{"compound": "Mn2Ti3AlS8", "space_group": "R-3m", "method": "DFT-r2SCAN", "average volume per atom [Å³ per atom]": 19}
{"compound": "Ti2Sr2P2OF2", "space_group": "No. 139", "method": "SevenNet-l3i5 (machine-learned potential)", "average volume per atom [Å³ per atom]": 17}
{"compound": "Pb2PtLaSi", "space_group": "No. 107", "method": "DFT-r2SCAN", "average volume per atom [Å³ per atom]": 25}
{"compound": "Ni3ZrSi2", "space_group": "No. 12", "method": "DFT-r2SCAN", "average volume per atom [Å³ per atom]": 13}
{"compound": "PdCo4", "space_group": "No. 139", "system": "biaxially strained by -1.5% in the (100) plane", "method": "PET-OMat-S (machine-learned potential)", "average volume per atom [Å³ per atom]": 12}
{"compound": "zinc telluride", "space_group": "No. 186", "method": "DFT-r2SCAN", "average volume per atom [Å³ per atom]": 29, "expt.": "ZnTe (F-43m): volume 28.22 Å³/atom (diffraction)"}
{"compound": "Al4Ru6SiGe", "space_group": "No. 12", "system": "+0.5% axial strain in the [100] direction", "method": "SevenNet-0 (machine-learned potential)", "average volume per atom [Å³ per atom]": 13}
{"compound": "Ni5Co4Fe3", "space_group": "No. 25", "system": "biaxially strained by +1.5% in the (001) plane", "method": "PET-OMat-S (machine-learned potential)", "average volume per atom [Å³ per atom]": 11}